Calculated properties

Q: What does revTPSS give for a two-dimensional (2D) nanosheet of LaSnSbTe4 (remark: doubtful)?
A: The ionization energy is 6.14 eV.

Task: estimate the r²SCAN result for GeScSbSe2Te2 (#119) (uniaxial [001] strain of -2.4%).
Answer: lattice constant a 5.781 Å, lattice constant c 11.52 Å, density 5.629 g/cm³, mean distance to the nearest neighbour 2.790 Å, shortest distance from Se to its first shell of neighbours 2.726 Å and longest distance from Se to its first shell of neighbours 2.894 Å

Q: What does GGA-PBE give for AlGaCu2O4 (#164) (+3% biaxial (0001) strain at constant perpendicular cell length)?
A: The energy relative to the unstrained cell is 18.40 meV/atom and the mean in-plane stress, positive in tension is 8.499 GPa.

Q: What does GGA-PBE give for W2CsN6 (#227) (at a pressure of 7.5 GPa)?
A: The volume is 15.9 Å³ per atom.

Q: What does PET-OMat-S (machine-learned potential) give for Co4SiGe (P-6m2)?
A: The volume is 11.1 Å³ per atom.

Q: What does PBE+SOC give for Li2MgPb (Fm-3m)?
A: The density of states within about 0.2 eV of the Fermi level is 0.251 states/eV per atom and the mean Fermi velocity is 8.004 10⁵ m/s.

Q: What does GGA-PBEsol give for BiS3 (#160)?
A: The volume is 24.5 Å³ per atom.

Q: What does GGA-PBE give for GaB2P3 (#36) (+1.2% equibiaxial strain in (100))?
A: The lattice constant a is 3.372 Å, the lattice constant b is 18.29 Å, the lattice constant c is 5.724 Å, the density is 3.467 g/cm³, the mean distance to the nearest neighbour is 2.048 Å and the shortest distance from B to its first shell of neighbours is 1.991 Å.

Task: estimate the WC result for half-Heusler SnPtMn (#216).
Answer: density of states within about 0.2 eV of the Fermi level 0.615 states/eV per atom, mean Fermi velocity 5.130 10⁵ m/s, spin polarisation near the Fermi level -19.02 % and largest spin moment on one atom 3.526 μB
Measurements on it find an ordered moment of 3.52 μB (cubic half-Heusler, for Mn, 2 K, powder neutron diffraction).

Task: estimate the GGA-PBEsol result for Ti2Cr2AgCuS8 (#44) (+3% strain along the [100] axis, no transverse cell relaxation).
Answer: magnetic moment 0.43 μB per atom

Task: estimate the r²SCAN result for pyrochlore bismuth stannate.
Answer: lattice constant a 10.62 Å, density 8.498 g/cm³ and mean distance to the nearest neighbour 2.130 Å

Q: What does GFN1-xTB (tight binding) give for cubic aluminum phosphide (uniaxial [110] strain of +0.8%)?
A: The volume is 21.6 Å³ per atom.

Q: What does GGA-PBE give for X1-LSO (-0.75% equibiaxial strain in (001))?
A: The calculated band gap is 4.60 eV.
When unstrained Lu2SiO5 (C2/c) is measured, the optical gap is 6.6 eV (8 K).

Task: estimate the PET-OMat-S (machine-learned potential) result for SnO (Fm-3m).
Answer: longitudinal speed of sound in a polycrystal 4.649 km/s, transverse speed of sound in a polycrystal 2.225 km/s and elastic Debye temperature 291.0 K
As measured, SnO (P4/nmm) has a Debye temperature of 335 K (polycrystal, from elastic constants, ultrasonic pulse-echo speeds of sound).

Task: estimate the GGA-PBE result for TiSe (P63/mmc) (on the lattice of TiTe).
Answer: mean distance to the nearest neighbour 2.793 Å and mean distance from the Se site to its 6 nearest neighbours 2.793 Å

Q: What does RPBE give for Ca2ZrMnBi4 (P-4m2)?
A: The density of states within about 0.2 eV of the Fermi level is 0.619 states/eV per atom, the spin polarisation near the Fermi level is -48.87 % and the largest spin moment on one atom is 3.937 μB.

Q: What does PBE+U+D3(BJ)-ATM give for α-vanadium pentoxide (at a pressure of 2 GPa)?
A: The lowest optical phonon at the zone centre (negative if imaginary) is 62.88 cm⁻¹, the mean electronic relative permittivity is 5.345 and the long-wavelength refractive index (mean over directions) is 2.312.
Experimentally, V2O5 (Pmmn) at ambient pressure has an electronic permittivity of 4 and a refractive index of 2.42.

Task: estimate the r²SCAN+rVV10 result for PtSe (P42/mmc).
Answer: volume 21.4 Å³ per atom

Task: estimate the GGA-PBEsol result for HgMgAg2As2S6 (#1) (uniaxial [100] strain of -0.75%).
Answer: electron effective mass 0.44 electron masses

Task: estimate the GGA-PBEsol result for Ru2PbBaO6 (#125).
Answer: magnetic moment 0.28 μB per atom

Q: What does GLLB-SC give for Sc3InN4 (C2/m) (-1.5% biaxial strain in the (001) plane)?
A: The calculated smallest direct gap is 2.911 eV.

Task: estimate the DFT-LDA result for ZnAl2GeO6 (P-3m1) (on the lattice of ZnAl2SnO6).
Answer: calculated band gap 0.00 eV

Q: What does GGA-PBE give for Ti3ZrO8 (#10) (+3% equibiaxial strain in (100))?
A: The electron effective mass is 1.01 electron masses.

Task: estimate the GGA-PBEsol result for TiZrHfSiO8 (#3) (+1% equibiaxial strain in (100)).
Answer: calculated band gap 2.65 eV